Simulation summary

Within DFT (PBEsol), a (0001) film of CoNi2 (about 12 Å thick ({111} on the underlying cubic axes)) is found to have a net spin moment of 1.01 Bohr magnetons per atom.
Hf3V3Nb2Co4 in I4/mmm was studied in hybrid DFT (HSE06), where its net spin moment equals 0.62 Bohr magnetons per atom.
Within DFT (PBEsol), Heusler Co2MnGa in Fm-3m, no. 225 is found to have a net spin moment of 1.02 Bohr magnetons per atom. In experiments on it, the saturation moment per atom is 1.012 μB (L21 full Heusler (Cu2MnAl type), magnetometry).
Within hybrid DFT (HSE06), the TlMnVCl6(11-20) surface in P312, no. 149 (6.3 Å film) is found to have a net spin moment of 0.78 Bohr magnetons per atom.
Within DFT (r2SCAN), a (001) film of HfTi2Sb (about 8 Å thick (on the ordered crystal's own axes), with Zr for the outermost Ti) (remark: doubtful) is found to have a net spin moment of 0.19 Bohr magnetons per atom.
A (100) slab of LaCoNiAs2 (about 8 Å thick, with Ce for the outermost La) was studied in BLYP+U+SOC (remark: doubtful), where its net spin moment equals 0.10 Bohr magnetons per atom.
the PdRuF6(10-10) surface in R-3, no. 148 (4.3 Å film) was studied in DFT (r2SCAN), where its net spin moment equals 0.25 Bohr magnetons per atom.
Within HISS, the Ti3Au5(110) surface in P4/mmm, no. 123 (7.2 Å film) is found to have a net spin moment of 0.63 Bohr magnetons per atom.
Within hybrid DFT (HSE06), the UIr2Ge2(100) surface in P4/nmm, no. 129 (8.3 Å film) (remark: not the ground state) is found to have a net spin moment of 0.43 Bohr magnetons per atom.
The (001) surface of LaCoO3 in Pnma (10.8 Å film) was studied in hybrid DFT (HSE06), where its net spin moment equals 0.40 Bohr magnetons per atom.
Within HISS, FeCoNi6 in Cmcm, no. 63 (remark: doubtful: the run may have ended in a false, metastable or unconverged electronic or spin state) is found to have a net spin moment of 1.19 Bohr magnetons per atom.
Within hybrid DFT (HSE06), the Pd2NiAu(110) surface in P4/mmm, no. 123 (7.9 Å film) (remark: doubtful: the cells may be in different spin or electronic states, so their differences needn't come from the stated change) is found to have a net spin moment of 0.45 Bohr magnetons per atom.